Calculated properties

| compound | space group | system | experimental value | theory | average volume per atom [A^3/atom] |
|---|---|---|---|---|---|
| Ag2CdSiSSe3 | Cm, #8 | (001) in-plane biaxial strain of +1% | - | DFT-PBEsol | 24 |
| Mg3HgTe4 | P-43m | - | - | WC | 34 |
| Li2Cd2PSb | R3m, #160 | - | - | SevenNet-l3i5 (machine-learned potential) | 22 |
| Ti6ReMoNi4 | I4/mmm | - | - | DFT-HSE06 | 14 |
| Cd2Zn3S2Te3 | R3m, #160 | - | - | DFT-r2SCAN | 27 |
| wurtzite CdTe | P63mc, #186 | uniaxially strained by +0.5% along [0001] | unstrained CdTe (F-43m): volume = 34.01 Å³/atom (diffraction) | CHGNet 0.3.0 (machine-learned potential) | 37 |
| cubic Th3P4-type Ti3N4 | - | - | - | DFT-r2SCAN | 9 |
| Ca3Cu2Zn2P4 | P-3m1, #164 | - | volume = 18.71 Å³/atom (diffraction) | r2SCAN+SOC | 19 |
| Sr2Ru2NiIrAs4 | C222, #21 | (010) in-plane biaxial strain of -1.2% | - | DFT-PBEsol | 19 |
| Ta2O5 | Cmmm | - | Ta2O5 (Pmmm): volume = 12.73 Å³/atom (diffraction) | optB86b-vdW | 14 |
| InBiTa2O8 | P-1, #2 | (001) in-plane biaxial strain of +0.8% | - | DFT-HSE06 | 13 |
| BaTeS2 | P4mm, #99 | - | - | mBEEF | 29 |
| theta-TaN | - | - | volume = 10.78 Å³/atom (diffraction) | PET-MAD-S 1.6 (machine-learned potential) | 11 |
| Al3Ga2Sb2As3 | Cm | +0.5% biaxial strain in the (001) plane | - | DFT-PBEsol | 25 |
| 3R-MoTe2 | - | (0001) in-plane biaxial strain of +3% | unstrained MoTe2 (P63/mmc): volume = 24.96 Å³/atom (diffraction) | DFT (LDA) | 25 |
| LaPdMnGe2 | I-4m2 | - | - | DFT-HSE06 | 20 |
| CaAuZn2Si | I4mm, #107 | uniaxially strained by -3.6% along [100] | - | PET-OMAD-S (machine-learned potential) | 18 |
| W2RuAl3 | P63/mmc, #194 | - | - | DFT-PBEsol | 14 |
| Sr2HgAs2 | Cmc21, #36 | - | - | DFT-HSE06 | 29 |
| TiTaN | P4/mmm, #123 | - | - | DFT-PBEsol | 12 |
| YAlO3 | R-3c, #167 | (0001) in-plane biaxial strain of -1.2% | unstrained YAlO3 (P63/mmc): volume = 12.34 Å³/atom (diffraction) | DFT-HSE06 | 10 |
| Sc8Si3C3 | C2, #5 | - | - | SG4 | 17 |
| Sr2Au | Pnnm | +2.4% biaxial strain in the (010) plane | - | DFT-PBEsol | 41 |
| Ba2BiNbO6 | R-3, #148 | (0001) in-plane biaxial strain of +2% | - | PET-OMat-S (machine-learned potential) | 17 |
| Tl2Pb2S3 | C2/m, #12 | (001) in-plane biaxial strain of -1% | - | rVV10 | 29 |
| BiNbO4 | C2/c, #15 | - | BiNbO4 (P-1): volume = 13.55 Å³/atom (diffraction) | DFT-HSE06 | 13 |
| Cu3Zr2TiN6 | C2/m, #12 | - | - | DFT-r2SCAN | 11 |
| BaAg2GaGe | I4mm, #107 | - | - | MACE-MPA-0 (machine-learned potential) | 24 |
| InGa2AlAs4 | P3m1 | - | - | PET-MAD-S 1.6 (machine-learned potential) | 24 |
| KMgZnBO3Cl2 | R3, #146 | - | - | DFT-PBEsol | 21 |
| KNaZnTe2 | I-4m2, #119 | - | - | PET-OMat-S (machine-learned potential) | 33 |
| LiSrAs | P-6m2, #187 | - | LiSrAs (Pnma): volume = 23.13 Å³/atom (295 K, diffraction) | PET-OMat-S (machine-learned potential) | 24 |